Computed values

Q: What does HSE give for CsMg6BF16 (#12)?
A: The computed smallest direct gap is 8.51 eV.

Q: What does HSE give for ZnBeSi2N4 (Pmn21)?
A: The computed smallest direct gap is 5.63 eV, the mass per unit volume is 4.21 g/cc and the formation energy with respect to competing phases is 51 meV per atom.

Q: What does HSE give for Ta2Hg2O7 pyrochlore?
A: The computed smallest direct gap is 2.68 eV.

Q: What does HSE give for Ce3ZrO8 (Pm-3m)?
A: The computed smallest direct gap is 3.58 eV.

Q: What does HSE give for γ-GeSe?
A: The computed smallest direct gap is 0.35 eV.
When GeSe (Pnma) is measured, the smallest direct gap is 1.15 eV (single crystal, room-temperature absorption).

Q: What does r²SCAN give for CdMgAs4 (#22)?
A: The computed smallest direct gap is 1.22 eV.

Q: What does HSE give for Cd3MgO4 (#31)?
A: The computed smallest direct gap is 1.94 eV and the computed band gap in the presence of spin-orbit coupling is 1.94 eV.

Q: What does HSE give for GaKTe2 (#140)?
A: The computed smallest direct gap is 1.64 eV and the computed band gap in the presence of spin-orbit coupling is 1.20 eV.